According to HSE06@PBE, In<sub>2</sub>Ga<sub>6</sub>Se<sub>5</sub>S<sub>3</sub> (P3m1, no. 156) (+0.8% axial strain in the [11-20] direction) has a calculated smallest direct gap of 1.407 eV. At the DFT-LDA level, ordered ZnS<sub>0.5</sub>Te<sub>0.5</sub> (P3m1, no. 156) ((11-20) biaxial strain, ε = -2.25%) (remark: doubtful: the gap is so narrow that the bands may be crossed or inverted) shows a calculated smallest direct gap of 0.099 eV. According to DFT-LDA, ordered W<sub>0.5</sub>Mo<sub>0.5</sub>S<sub>2</sub> (P-3m1, no. 164) ((0001) biaxial strain, ε = -0.5%) has a calculated smallest direct gap of 1.578 eV. As measured, unstrained W0.5Mo0.5S2 (alloy, 2H, P63/mmc) has a smallest direct gap of 1.94 eV (80 K, reflectance spectroscopy). At the rSCAN level, ordered Ge<sub>0.5</sub>Si<sub>0.5</sub>O<sub>2</sub> (C2, no. 5) (-0.5% axial strain in the [001] direction) shows a calculated smallest direct gap of 4.806 eV.